When BaMgPtSi2 (space group P4/nmm) is calculated with r2SCAN, the atomic volume is 21.6 Å3/atom.
When TlS (thallium monosulfide) (space group Pnma, #62) is calculated with r2SCAN+rVV10, the atomic volume is 28.7 Å3/atom. Experimentally, TlS (I4/mcm) has a volume of 25.76 Å³/atom (diffraction).
We ran r2SCAN on Cl6 O7 Si5 (space group C2, #5) and found that its atomic volume is 24.6 Å3/atom.
When CsCuF₃ (cesium copper fluoride) (space group Pbcn, #60) is calculated with r2SCAN, the atomic volume is 18.3 Å3/atom.
When In7 O16 Se7 Si8 (space group P6̄, #174) is calculated with r2SCAN+rVV10, the atomic volume is 20.2 Å3/atom.
We ran HSEsol on CsPbBr₃ (cesium lead bromide) (space group Cmcm, #63) and found that its atomic volume is 37.4 Å3/atom. Measurements on CsPbBr3 (Pnma) find a volume of 39.83 Å³/atom (diffraction).
When ordered W₀.₅Mo₀.₅O₂ (space group P1̄, #2) is calculated with r2SCAN, the atomic volume is 10.9 Å3/atom.
We ran rev-vdW-DF2 on BiAuS₂ (bismuth gold sulfide) (space group C2/m, #12) and found that its atomic volume is 25.1 Å3/atom.
When Sr₂YTaO₆ (strontium yttrium tantalate) (space group I4/m, #87) is calculated with r2SCANh, the atomic volume is 14.1 Å3/atom. Experiment gives Sr2YTaO6 (P21/c) a volume of 14.04 Å³/atom (293 K, diffraction).
We ran r2SCAN+D4 on (PCl3)(POCl3) (space group P-1) and found that its atomic volume is 26.4 Å3/atom.
We ran r2SCAN on YPtGe (space group P-6m2) and found that its atomic volume is 19.8 Å3/atom.
When MnF₄ (manganese tetrafluoride) (space group I4₁md, #109) is calculated with r2SCAN, the atomic volume is 11.4 Å3/atom.
We ran r2SCAN+D4 on (N2S3)(AsF6)2 (space group P1) and found that its atomic volume is 14.3 Å3/atom.
When CsLuCdTe₃ (cesium lutetium cadmium telluride) (space group Cmcm, #63) is calculated with r2SCAN, the atomic volume is 37.6 Å3/atom. Experimentally, CsLuCdTe3 (Cmcm) has a volume of 36.40 Å³/atom (293 K, diffraction).
When intermetallic ZrAuAl (space group P6₃/mmc, #194) is calculated with r2SCAN, the atomic volume is 18.5 Å3/atom.
When Zr₂O₃ (zirconium sesquioxide) (space group P4₂/nmc, #137) is calculated with PBE, the atomic volume is 11.4 Å3/atom.
We ran r2SCAN+U+rVV10 on CuTiCl₆ (copper titanium chloride) (space group P1̄, #2) and found that its atomic volume is 23.1 Å3/atom.
We ran r2SCAN+rVV10 on Ga1 La3 N3 Sb1 (space group P6₃/m, #176) (spin-paired calculation) and found that its atomic volume is 21.0 Å3/atom.
We ran r2SCAN+U on BeCrO₂ (beryllium chromium oxide) (space group P4₂/mmc, #131) and found that its atomic volume is 9.1 Å3/atom.
We ran PBE on Li₁₀Be₂O₇ (lithium beryllium oxide) (space group P1̄, #2) and found that its atomic volume is 8.3 Å3/atom.
When Mg₂ZnN₂ (magnesium zinc nitride) (space group C2/c, #15) is calculated with HSE06, the atomic volume is 11.6 Å3/atom.
We ran r2SCAN+U on PrFeO₃ (praseodymium iron oxide) (space group Pnma, #62) and found that its atomic volume is 12.1 Å3/atom. Experimentally, it has a volume of 11.90 Å³/atom (diffraction).
We ran r2SCAN+rVV10 on Cs₃Mo₂I₉ (cesium molybdenum iodide) (space group P3̄m1, #164) and found that its atomic volume is 40.4 Å3/atom. In experiments on Cs3Mo2I9 (P63/mmc), the volume is 40.18 Å³/atom (diffraction).
We ran r2SCAN on Mn1 Sb2 Se4 (space group C2/m, #12) and found that its atomic volume is 27.4 Å3/atom.